First-principles data

half-Heusler ZrPdSn
functional: HSE06 hybrid DFT
computed least direct gap: 1.46 eV
computed band gap with spin-orbit coupling: 0.64 eV

Ge1 Mg2 N4 Si1 in Pc, (0 3 2) surface
functional: r2SCAN meta-GGA
remark: may be polar
surface energy: 2.2 J/m2

Ba1 Fe4 Mn2 O11 in P6_3/mmc, (10-10) surface
functional: r²SCAN+U
remark: may be polar
surface energy: 1.4 J/m2

Al2 Mn1 Si1 in P4_2/mnm, (1 1 1) surface
functional: RPBE
adsorption energy of C by RPBE: 1.67 eV

Be1 Mg1 Te2 in I-42d
functional: QSGW
least direct gap by QSGW: 3.91 eV

Hf1 O4 Si1 in I4_1/amd, (1 0 0) surface
functional: the study of adsorption in HSE06 (starting from r²SCAN's structures)
adsorption energy of CO by HSE06: -0.38 eV
adsorption energy of H2O by HSE06: -0.95 eV
adsorption energy of CO less that of H2O by HSE06: 0.57 eV

SmInS3 in Pmc21
functional: r²SCAN+rVV10
volume: 23 Å³/atom

Al1 O4 Ta1 in C2/m
functional: HSE06 hybrid DFT
computed band gap: 5.8 eV

Al7 Zn5 in Pmm2
functional: r2SCAN meta-GGA
volume: 15 Å³/atom

Mo1 O4 Tl2 in C2
functional: r²SCAN+rVV10
volume: 19 Å³/atom
lab value: Mo1 O4 Tl2 (P-3m1): volume 19.68 Å³/atom (350 K, diffraction)

Se1 Si4 Sn1 Te4 in R3m
functional: vdW-DF-cx
energy of formation: 0.0 eV/atom

CuAl2-type Fe2B, (3 3 2) surface
functional: r2SCAN meta-GGA
work function: 4.6 eV
lab value: Fe2B (I4/mcm): work function 3.3 eV

Sb2Se2S in Pnma, (100) surface
functional: r²SCAN+rVV10
surface energy: 0.2 J/m2

ordered CdSe0.5S0.5 in P-4m2
functional: r2SCAN meta-GGA
shear modulus: 16 GPa
Young's modulus: 44 GPa

Nb3AlC in Cmcm
functional: GGA-PBEsol
energy of formation: -0.5 eV/atom

Bi1 Sb3 Te6 in R3m, (0001) surface
functional: band alignment in G0W0 (on r²SCAN's bands)
ionisation energy by G0W0: 5.29 eV
electron affinity by G0W0 at the most stable face: 4.74 eV

Pt5Si2 in C2/c
functional: r2SCAN meta-GGA
bulk modulus: 218 GPa

Ca6 O1 Sn2 in Fm-3m
functional: r²SCAN+rVV10
net moment: 0.0 μB/atom

C1 Cs2 O3 in P2_1/c
functional: r²SCAN+rVV10
density: 4.45 g/cm³
energy above competing phases: -289 meV/atom
cohesive energy: 4.91 eV/atom
lab value: density 4.24 g/cm³ (monoclinic, 298 K)

P2 Ti1 in Pnma, (2 1 0) surface
functional: RPBE
adsorption energy of N by RPBE: 0.40 eV

Ag1 N2 O6 in C2/c
functional: HSE06 hybrid DFT
computed band gap: 1.5 eV

B2 Ca1 O4 in Pbcn
functional: a learned potential, on slabs that it relaxed and DFT didn't
mean surface energy of the equilibrium shape, from slabs that a learned potential relaxed and DFT didn't: 0.77 J/m²
share of the equilibrium shape on its main form of face, from slabs that a learned potential relaxed and DFT didn't: 33 %
flatness of the equilibrium shape, from slabs that a learned potential relaxed and DFT didn't: 1.65
elongation of the equilibrium shape, from slabs that a learned potential relaxed and DFT didn't: 1.096
sphericity of the equilibrium shape, from slabs that a learned potential relaxed and DFT didn't: 0.88

Ga2Al2SiO8 in C2/m
functional: HSE06 hybrid DFT
computed least direct gap: 5.40 eV

Gd1 I1 S1 in Pmmn
functional: r²SCAN+rVV10
shear modulus: 14 GPa
Young's modulus: 34 GPa

Ca4 Sb2 Te1 in I-42d
functional: r2SCAN meta-GGA
energy of formation: -1.4 eV/atom

Fe5 Ir4 in I4/mmm, germanium dissolved at low concentration
functional: r2SCAN meta-GGA
heat of solution of Ge: -0.31 eV
heat of solution of Ge at saturation: 0.11 eV
change of volume by one atom of Ge: 0.1 Å³

O32 Pd24 Sr7 Zr1 in Im-3
functional: HSE06 hybrid DFT
computed band gap: 0.0 eV

Cu6Al5 in Cmm2
functional: r2SCAN meta-GGA
shear modulus: 72 GPa
Young's modulus: 183 GPa

Na2 Rh12 Si7 in P-6
functional: r2SCAN meta-GGA
shear modulus: 68 GPa
Young's modulus: 182 GPa

Ge16 In16 Pd1 Te47 in Cm
functional: r²SCAN+rVV10
energy of formation: -0.3 eV/atom

Mg1 O20 V8 in Pm
functional: r²SCAN+rVV10
remark: the magnetic order is undecided
largest atomic moment: 0.40 μB
magnetisation: 0.07 T
size of the spin polarisation at Fermi level: 100 %
lead of parallel spins over the best other order: 0.0 meV per magnetic atom

As1 Nb15 O64 Sr24 in R3m
functional: r2SCAN meta-GGA
density: 4.72 g/cm³
energy above competing phases: 60 meV/atom
cohesive energy: 6.22 eV/atom